Calculated properties

r2SCAN+U gives Ni₂PtF₆ (No. 136) a largest atomic magnetic moment of 1.74 μB, a spontaneous magnetization of 0.00 T and an energy gain of the FM state over the most stable alternative spin configuration of -33 meV per magnetic atom.
r²SCAN gives Ti₂In₄Sn (No. 127) a largest atomic magnetic moment of 0.78 μB, a spontaneous magnetization of 0.00 T, an absolute spin polarisation at the Fermi level of 0.00 % and an energy gain of the FM state over the most stable alternative spin configuration of -24 meV per magnetic atom.
r²SCAN predicts that K8Os3Nb5O24 (Pm-3m) (remark: the magnetic order is undecided) has a largest atomic magnetic moment of 1.14 μB, a spontaneous magnetization of 0.06 T and an energy gain of the FM state over the most stable alternative spin configuration of -126 meV per magnetic atom.
r2SCAN+U predicts that Gd3TiO6 (P21/c) (remark: the magnetic order is undecided) has a largest atomic magnetic moment of 6.83 μB, a spontaneous magnetization of 0.52 T and an energy gain of the FM state over the most stable alternative spin configuration of -9 meV per magnetic atom.
r2SCAN+U predicts that rutile-type NiF₂ has a largest atomic magnetic moment of 1.75 μB, a spontaneous magnetization of 0.00 T and an energy gain of the FM state over the most stable alternative spin configuration of -20 meV per magnetic atom. When it is measured, the ordered moment is 2 μB (tetragonal, for Ni, 23 K).
r2SCAN+rVV10 predicts that Ni₂MnTe₆ (No. 162) has a largest atomic magnetic moment of 3.51 μB, a spontaneous magnetization of 0.17 T, an absolute spin polarisation at the Fermi level of 34 % and an energy gain of the FM state over the most stable alternative spin configuration of 10 meV per magnetic atom.
r2SCAN+rVV10 gives Fe₄VSe₅ (No. 85) a largest atomic magnetic moment of 3.06 μB and a spontaneous magnetization of 0.00 T.
r2SCAN+rVV10 predicts that CrRhS₃ (No. 11) has a largest atomic magnetic moment of 2.60 μB, a spontaneous magnetization of 0.00 T and an energy gain of the FM state over the most stable alternative spin configuration of -34.6 meV per magnetic atom.
r2SCAN+rVV10 predicts that CrNb₃Se₈ (No. 164) (remark: the magnetic order is undecided) has a largest atomic magnetic moment of 2.71 μB, a spontaneous magnetization of 0.00 T and an absolute spin polarisation at the Fermi level of 0.00 %.
r²SCAN predicts that φ-Mn₃Al₁₀ has a largest atomic magnetic moment of 2.35 μB, a spontaneous magnetization of 0.00 T, an absolute spin polarisation at the Fermi level of 0.00 % and an energy gain of the FM state over the most stable alternative spin configuration of -35 meV per magnetic atom.
r²SCAN predicts that BaMnSc₂S₅ (No. 62) has a largest atomic magnetic moment of 4.02 μB, a spontaneous magnetization of 0.00 T and an energy gain of the FM state over the most stable alternative spin configuration of -77 meV per magnetic atom.
r²SCAN predicts that Hf₂₅Zr₆FeC₃₂ (No. 221) has a largest atomic magnetic moment of 3.11 μB, a spontaneous magnetization of 0.05 T, an absolute spin polarisation at the Fermi level of 10 % and an energy gain of the FM state over the most stable alternative spin configuration of 26 meV per magnetic atom.
r2SCAN+rVV10 predicts that YNiTiS₅ (No. 143) has a largest atomic magnetic moment of 0.66 μB, a spontaneous magnetization of 0.00 T, an absolute spin polarisation at the Fermi level of 0.00 % and an energy gain of the FM state over the most stable alternative spin configuration of -20 meV per magnetic atom.
r2SCAN+rVV10 gives RuIrO5 (Pmn21) a largest atomic magnetic moment of 0.57 μB, a spontaneous magnetization of 0.00 T, an absolute spin polarisation at the Fermi level of 0.00 % and an energy gain of the FM state over the most stable alternative spin configuration of -25.7 meV per magnetic atom.
r2SCAN+U predicts that dolerophanite (Cu₂O(SO₄)) has a largest atomic magnetic moment of 0.70 μB, a spontaneous magnetization of 0.00 T and an energy gain of the FM state over the most stable alternative spin configuration of -6 meV per magnetic atom. Experimentally, it has an ordered moment of 0.86 μB (monoclinic dolerophanite, for Cu, 1.5 K, neutron powder diffraction). Experimentally, CuS0.5O2.5 (alloy, C2/m) has a saturation moment per atom of 0.0575 μB (along b, 1.5 K, neutron diffraction).
r2SCAN+U predicts that KV2O5 (P4/n) has a largest atomic magnetic moment of 0.65 μB, a spontaneous magnetization of 0.00 T and an energy gain of the FM state over the most stable alternative spin configuration of -2.8 meV per magnetic atom.